{"compound": "scheelite-type lutetium orthovanadate", "system": "(110) plane strained biaxially by +0.5%", "method": "r²SCAN", "average volume per atom [Å^3/atom]": 11.4, "experiment": "unstrained LuVO4 (I41/amd): volume 12.80 Å³/atom (298 K, diffraction)"}
{"compound": "tetragonal ordered Ba0.5Sr0.5SnN2", "space_group": "I-4, no. 82", "system": "ε_[110] = -0.5%, uniaxial", "method": "r²SCAN+rVV10", "average volume per atom [Å^3/atom]": 17.5}
{"compound": "monoclinic lanthanum yttrium oxide", "space_group": "P2/m, no. 10", "method": "GAM", "average volume per atom [Å^3/atom]": 15.7}
{"compound": "monoclinic Sn3Zn7", "space_group": "C2/m, no. 12", "method": "HSE", "average volume per atom [Å^3/atom]": 19.7}
{"compound": "rhombohedral WAl6O12", "space_group": "R-3, no. 148", "system": "at a pressure of 4 GPa", "method": "GGA-PBEsol", "average volume per atom [Å^3/atom]": 8.9}
{"compound": "rhombohedral InPdAgLa", "space_group": "R3m, no. 160", "method": "PET-OMat-S (machine-learned potential)", "average volume per atom [Å^3/atom]": 24.0}
{"compound": "orthorhombic ordered Sn0.1Ge0.3Si0.6", "space_group": "Imm2, no. 44", "system": "(100) plane strained biaxially by +3%", "method": "PET-MAD-S 1.6 (machine-learned potential)", "average volume per atom [Å^3/atom]": 23.2}
{"compound": "tetragonal AgRbS", "space_group": "P4/nmm, no. 129", "method": "GGA-PBEsol", "average volume per atom [Å^3/atom]": 24.4}
{"compound": "monoclinic Mg2Ba3As4", "space_group": "C2/m, no. 12", "system": "at a pressure of 6 GPa", "method": "PET-OMAD-S+D3(BJ) (machine-learned potential)", "average volume per atom [Å^3/atom]": 24.7}
{"compound": "tetragonal AgCuAu2Sc2", "space_group": "I4/mmm, no. 139", "method": "DFT-LDA", "average volume per atom [Å^3/atom]": 16.5}
{"compound": "orthorhombic NbHf3CN3", "space_group": "Pmmm, no. 47", "method": "GGA-PBEsol", "average volume per atom [Å^3/atom]": 11.4}
{"compound": "TiNbWAl", "space_group": "P4mm", "method": "PET-MAD-S 1.6 (machine-learned potential)", "average volume per atom [Å^3/atom]": 16.5}
{"compound": "Ba3ZnO", "space_group": "Pm-3m", "method": "MACE-MPA-0 (machine-learned potential)", "average volume per atom [Å^3/atom]": 33.3}
{"compound": "cubic PdIrYLa", "space_group": "F-43m, no. 216", "method": "OFR2", "average volume per atom [Å^3/atom]": 21.6}
{"compound": "Ta2GaC", "space_group": "R3m", "method": "MACE-MPA-0 (machine-learned potential)", "average volume per atom [Å^3/atom]": 14.4}
{"compound": "cinnabar-type cadmium telluride", "system": "(10-10) plane strained biaxially by -1.2%", "method": "PET-MAD-S 1.6 (machine-learned potential)", "average volume per atom [Å^3/atom]": 31.0, "experiment": "unstrained CdTe (F-43m): volume 34.01 Å³/atom (diffraction)"}